We ran DFT (r2SCAN) on Nd2Zr2O7 (Fd-3m) and found that its B0 is 176 GPa. When it is measured, the bulk modulus is 140 GPa (powder, high-pressure X-ray diffraction).

We ran DFT (r2SCAN) on La3Si (Pnma) and found that its B0 is 33 GPa.

When BiReO4 (Cmcm) is calculated with DFT (r2SCAN), the B0 is 148 GPa.

We ran DFT (r2SCAN) on Na2Y2O7B2 (P2_1/c) and found that its B0 is 101 GPa.

We ran DFT (r2SCAN) on GdCaO2 (R-3m) and found that its B0 is 135 GPa.

When Si2TeS (P2_1/m) is calculated with DFT (r2SCAN), the B0 is 19 GPa.

When GaNaK2As2 (Ibam) is calculated with r2SCAN+rVV10, the B0 is 26 GPa.

We ran r2SCAN+rVV10 on PtIr7 (Fm-3m) and found that its B0 is 378 GPa.

We ran r2SCAN+D4 on Bi2Se2S (R-3m) and found that its B0 is 31 GPa.

When Rh6SrSi4 (P-6m2) is calculated with DFT (r2SCAN), the B0 is 199 GPa.

We ran r2SCAN+rVV10 on Ge8Te7Se (R3m) and found that its B0 is 37 GPa.

When Ga6Cs2Ge3Te14 (P-3m1) is calculated with r2SCAN+rVV10, the B0 is 24 GPa.